Computed values

## InAsTe3 (Cm)
r²SCAN+rVV10 results
magnetic moment: 0.00 Bohr magnetons per atom

## ZrNCl (R-3m), interstitial H
the study of a defect in HSE06 (with r²SCAN+rVV10's lattice and size correction) results
defect acceptor charge transition level (CTL) relative to E_V from the HSE06 hybrid functional: 2.21 eV
HSE06-calculated depth ΔE of the deepest defect level from the closer of E_c and E_v: 0.52 eV
interstitial H donor level below the CBM (HSE06): 0.52 eV
HSE06 ΔE_form(H_i, q = +1) at the top of the valence band with the chemical potential taken from H2 gas: -0.44 eV

## Mg3Ni2Si2 (Pbcm)
r2SCAN results
crystal density: 3.77 g/cm³
E_compound − E_competing phases: -8 meV atom⁻¹
cohesive energy of the solid: 3.78 eV per atom
electronic density of states at the Fermi level N(E_F): 0.26 per eV per atom

## MgMoTeO6 (P2_12_12)
r²SCAN+rVV10 results
ΔH_f: -2.05 eV per atom

## Sc3SbS (Pnma)
r²SCAN+rVV10 results
remark: the magnetic order is undecided
highest magnetic moment on any atom: 0.19 μ_B
magnetization: 0.05 T
unsigned degree of spin polarisation at E_F: 11 %
min(E_non-FM) − E_FM: 1 meV per magnetic atom

## Ta5Ge3B (P6_3/mcm)
r²SCAN+rVV10 results
theoretical bandgap energy: 0.00 eV

## α-GeTe
r²SCAN+D4 results
exfoliation energy (E_exf): 21.7 meV/Å^2

## Sc3CoC4 (Immm), (100) surface
r²SCAN+rVV10 results
E_surf: 2.52 J/m²

## Si2Se (Pmmn)
r²SCAN+D4 results
magnetic moment: 0.00 Bohr magnetons per atom

## zinc-blende CdSe (F-43m)
r²SCAN+rVV10 results
ΔH_f: -0.73 eV per atom
experiment: CdSe (P63mc): formation enthalpy -144 kJ/mol, or -0.748 eV per atom (at 298 K, from vapour pressures and emf measurements)

## Hg2TeO5 (C2/c)
derived from HSE06, and from the study of doping limits (r²SCAN, against HSE06's band edges) results
energy difference between the n-type and p-type doping limits: 0.90 eV

## Ta4NbGe3 (213) surface (I4/mcm)
r2SCAN results
E_surf: 2.02 J/m²